Computed values

With PBEsol, we obtain for Na2AuH5 (space group I4mm) a static dielectric constant of 8.4.
Calculations on BaCaCdSe3 (space group Cmcm) (same cell size and shape as BaCaCdS3) with r2SCAN yield a static dielectric constant of 11.5.
Calculations on K4ZnSb2 (space group R-3m) (biaxially strained by +2% in the (10-10) plane, cell otherwise fixed) with r2SCAN (remark: doubtful) yield a static dielectric constant of 8.3.
With r2SCAN, we obtain for Cu2CdSiO4 (space group C2/m) a static dielectric constant of 10.1.
With PBEsol, we obtain for SrSbBiO6 (space group P312) a static dielectric constant of 10.4.
Calculations on half-Heusler ZrRhBi with PBEsol (remark: doubtful) yield a static dielectric constant of 25.5.
With r2SCAN, we obtain for Na4H4TeSSe2 (space group Cm) a static dielectric constant of 8.5.
With PBEsol, we obtain for Ba2AlVO6 (space group Fm-3m) a static dielectric constant of 52.6.
Experiment gives unstrained Sr2TiO4 (tetragonal Ruddlesden-Popper n=1, I4/mmm) a static permittivity of 39.41 (ceramic, Hakki-Coleman dielectric resonator). Calculations on layered perovskite Sr2TiO4 (+1.5% [100]/[001] shear strain) with PBEsol yield a static dielectric constant of 63.2.
With r2SCAN, we obtain for AgPbAsO4 (space group P-1) a static dielectric constant of 15.3.
Calculations on Mg2SeTe (space group I-42d) (-1.2% biaxial strain parallel to (001)) with r2SCAN yield a static dielectric constant of 7.1.
Calculations on YGaN2 (space group P3m1) with PBEsol (remark: doubtful) yield a static dielectric constant of 14.4.
When unstrained BN (cubic) is measured, the static permittivity is 7.1 (polycrystal, 298 K, hot-pressed compact of crystallites, infrared reflectivity oscillator analysis). With LDA, we obtain for w-BN (space group P6_3mc) (+3.38% [1-100]/[11-20] shear strain) a static dielectric constant of 6.7.
Calculations on Sc2AlF9 (space group P-3m1) (-1.6% biaxial strain parallel to (0001)) with PBEsol yield a static dielectric constant of 6.9.
Calculations on CdY2SiO6 (space group R-3) with r2SCAN yield a static dielectric constant of 17.2.
Calculations on CaZrTi2O7 (space group C2) with PBEsol yield a static dielectric constant of 19.1.